Computed values

r2SCAN meta-GGA gives L12 FePt3 [No. 221] (remark: not the ground state; doubtful) a net magnetic moment μ of 1.2 μB per atom. In experiments on FePt3 (disordered, Fm-3m), the saturation moment per atom is 1 μB (disordered by plastic deformation, 24.9 at.% Fe). WC gives cubic perovskite Br3CsPb (+3% isotropic strain within the (111) plane) an atomic volume of 41 Å³/atom. When unstrained Br3CsPb (Pm-3m) is measured, the volume is 40.45 Å³/atom (diffraction). GGA-PBEsol gives HfMoSi2 [Pmm2] (remark: without LO-TO splitting) a top zone-centre optical mode of 398 cm-1. WC predicts that CdO4SiZn [No. 26] (at 4 GPa) has an atomic volume of 10 Å³/atom. GGA-PBEsol gives AgCu3Ni2 [No. 6] (+1.2% isotropic strain within the (001) plane) an average DOS within approximately ±0.2 eV of the Fermi level of 0.639 states/eV per atom, an energy relative to the unstrained structure of 3.080 meV per atom and a half-trace of the in-plane stress tensor (compression negative) of 3.620 GPa. MACE-MPA-0 (machine-learned potential) predicts that hcp Co [P63/mmc] (-1% uniaxial strain along [0001]) has an atomic volume of 11 Å³/atom. In the lab, unstrained Co (P63/mmc) shows a volume of 11.07 Å³/atom (diffraction). SevenNet-l3i5 (machine-learned potential) gives ordered CuGa0.5Al0.5O2 [No. 164] (-1% isotropic strain within the (0001) plane) an energy relative to the unstrained structure of 1.888 meV per atom and a half-trace of the in-plane stress tensor (compression negative) of -2.855 GPa. GGA-PBEsol gives Ag5In3O4 [No. 8] (remark: doubtful: the gap is so narrow that the bands may be crossed or inverted) a calculated E_gap of 0.0 eV. GGA-PBEsol predicts that Ni4Bi3Sb [P-6m2] (-1.5% uniaxial strain along [1-100]) has an atomic volume of 18 Å³/atom. SevenNet-l3i5 (machine-learned potential) predicts that Sr2TiRuO6 [P4/mbm] (-2% biaxial strain in the (001) plane) has an atomic volume of 12 Å³/atom. PBE+D4 predicts that GaIn2P3 [No. 156] has a calculated minimum direct band gap of 0.387 eV. HSE06@PBE predicts that WO3 [Pm-3m] (+2.4% biaxial strain in the (001) plane) has a calculated minimum direct band gap of 3.043 eV. Experiment gives unstrained WO3 (P21/c) a smallest direct gap of 3.5 eV (direct optical gap, photoelectrochemical). HSE06@PBE gives BaAl2HfO6 [R32] a calculated minimum direct band gap of 4.947 eV. GGA-PBEsol gives Al2LaO6Y [No. 164] (remark: without LO-TO splitting) a top zone-centre optical mode of 874 cm-1. GGA-PBE predicts that GaLiSTe [No. 156] has an a of 3.792 angstrom, a c of 6.736 angstrom, a density of 4.678 g/cm³ and an average nearest-neighbour interatomic distance of 2.657 angstrom. MEAM (force field) gives wurtzite AlN (-1.6% uniaxial deformation along [0001]) an energy relative to the unstrained structure of 1.961 meV per atom and a uniaxial stress σ (positive in tension) of -3.639 GPa.